Simulation summary

With PET-OMAD-S (machine-learned potential), we obtain for AlAu3Zn2 (space group Cmmm, No. 65) a formation energy of -0.3 eV atom⁻¹. With DFT-HSE06, we obtain for Mg5ZnS2Te4 (space group P3m1) (-1.2% biaxial strain in the (0001) plane) a theoretical energy band gap of 2.4 eV. With DFT-r2SCAN, we obtain for In4P3Sb (space group Amm2) (+1.5% biaxial strain in the (100) plane) a strain-induced change in total energy of 4.357 meV per atom and a mean in-plane stress (negative in compression) of 1.690 GPa. Calculations on Ge2O6ScTa (space group Amm2, No. 38) with DFT-r2SCAN yield a CBM effective mass of 0.57 m_0. Calculations on AlO4V (space group Cmcm, No. 63) with DFT-PBEsol yield a V/N of 11 Å³/atom. Calculations on As3Ga5N2 (space group R3m, No. 160) with DFT-PBEsol yield a softest optical mode frequency at q = 0 (negative if unstable) of 44.53 cm⁻¹. With rSCAN, we obtain for Bi2CaLi2Sr (space group P-3m1, No. 164) a theoretical direct band gap of 1.211 eV. With DFT-PBEsol, we obtain for Mg5S3SeTe (space group R3m) (remark: without LO-TO splitting) a maximum zone-center phonon frequency (no LO-TO splitting) of 388 cm⁻¹. With DFT-PBEsol, we obtain for Ge4SnSSe4 (space group R3m) (remark: without LO-TO splitting) a maximum zone-center phonon frequency (no LO-TO splitting) of 229 cm⁻¹. With AM05, we obtain for Cl5Cs2ISi (space group I4mm, No. 107) a formation energy of -1.6 eV atom⁻¹. With r2SCAN+rVV10, we obtain for CrMoS8Sn2 (space group P3m1, No. 156) (remark: not the ground state; doubtful: two programs disagree under rVV10) a V/N of 20 Å³/atom. With DFT-PBEsol, we obtain for Fe2LaMn2P4Y (space group C222, No. 21) a softest optical mode frequency at q = 0 (negative if unstable) of 131.6 cm⁻¹. Calculations on Cd5HgSe6 (space group P3m1, No. 156) with r2SCAN+D4 yield a theoretical energy band gap of 0.6 eV. Calculations on FeGa2Si (space group P6_3/mmc, No. 194) with r2SCAN-L yield a theoretical energy band gap of 0.0 eV. Calculations on InZr8 (space group I4/mmm, No. 139) (on the lattice of Ti8In) with PET-OMat-S (machine-learned potential) (remark: without LO-TO splitting) yield a maximum zone-center phonon frequency (no LO-TO splitting) of 245 cm⁻¹. Calculations on CuNiZr4 (space group Cmmm, No. 65) with MACE-MPA-0 (machine-learned potential) (remark: without LO-TO splitting) yield a maximum zone-center phonon frequency (no LO-TO splitting) of 196 cm⁻¹. Calculations on Ruddlesden-Popper Cd2Cl7Rb3 with HISS+SOC yield a V/N of 30 Å³/atom. Calculations on AlGa2InSe6 (space group Cm, No. 8) with DFT-HSE06 yield a mass density of 5.279 g/cm^3, an average nearest-neighbor distance of 2.461 Å, a lattice constant a of 16.80 Å, a unit-cell edge length b of 3.870 Å, a c lattice constant of 7.462 Å and a β angle of the conventional unit cell of 101.8 degrees. With DFT-PBEsol, we obtain for BaSr3Zn2 (space group P4mm, No. 99) a softest optical mode frequency at q = 0 (negative if unstable) of 32.56 cm⁻¹. With DFT-PBEsol, we obtain for infinite-layer SrCuO2 (space group P4/mmm) (+6.75% shear strain between [110] and [001]) (remark: without LO-TO splitting) a maximum zone-center phonon frequency (no LO-TO splitting) of 517 cm⁻¹. When unstrained SrCuO2 (Cmcm) is measured, the highest zone-centre phonon is 580 cm⁻¹ (single crystal, polarized far-infrared reflectivity fit). With PET-OMat-S (machine-learned potential), we obtain for Hf2NiAl (space group Pmm2) a softest optical mode frequency at q = 0 (negative if unstable) of 66.14 cm⁻¹. Calculations on AsP6Sb (space group R3, No. 146) with SevenNet-0 (machine-learned potential) (remark: doubtful: it relaxed to a cell whose proportions differ from the given one's by over 8%) yield a formation energy of 0.0 eV atom⁻¹. With r2SCAN+D3(BJ)-ATM, we obtain for Ba2O9Sn2SrTi (space group P-3m1, No. 164) (remark: doubtful: the cell and its end members may not have kept one structure) an energy of mixing ΔE_mix (reference states: Ba3TiSn2O9 and Sr3TiSn2O9, both in space group P-3m1) of 3.405 meV per atom. Calculations on Pb3Se4 (space group Pbam) with SevenNet-0 (machine-learned potential) yield a polycrystalline shear modulus in the Voigt-Reuss-Hill approximation of 10.84 GPa, an isotropic Young's modulus in the Voigt–Reuss–Hill (VRH) scheme of 26.75 GPa, a Poisson's ratio (Voigt–Reuss–Hill average) of 0.234, a polycrystalline P-wave velocity of 2.104 km/s, a shear sound speed (polycrystalline) of 1.239 km/s and an elastic-constant Debye temperature TD of 129.4 K. Calculations on HfN3W2 (space group R32, No. 155) with DFT-PBEsol yield a V/N of 10 Å³/atom. With DFT-r2SCAN, we obtain for AgIn4AlSe8 (space group P-42m) a V/N of 28 Å³/atom. Calculations on Be2SSe (space group Imma, No. 74) with PBEsol+D3(BJ) yield a mh* (harmonic average over directions) of 0.601 m_0. Calculations on CF2GeLa2N4 (space group C2/m, No. 12) with PET-MAD-S 1.6 (machine-learned potential) yield a formation energy of -1.6 eV atom⁻¹. Calculations on FNa3O4Se (space group P-43m, No. 215) with DFT-PBEsol (remark: without LO-TO splitting) yield a maximum zone-center phonon frequency (no LO-TO splitting) of 845 cm⁻¹. With DFT-PBEsol, we obtain for AgCa2In4Pt (space group Amm2, No. 38) a polycrystalline P-wave velocity of 3.744 km/s, a shear sound speed (polycrystalline) of 2.009 km/s and an elastic-constant Debye temperature TD of 235.9 K. With r2SCAN+D3(BJ), we obtain for Cd2Mg2SSe3 (space group P3m1) a theoretical energy band gap of 1.9 eV. Calculations on TiMoS3Se (space group P3m1) (+2.25% uniaxial strain along [11-20]) with HSE06+D3(BJ) yield a DOS near EF (about ±0.2 eV) of 0.169 states/eV per atom, a strain-induced change in total energy of 4.974 meV per atom and an axial stress under uniaxial loading (tensile positive) of 3.901 GPa.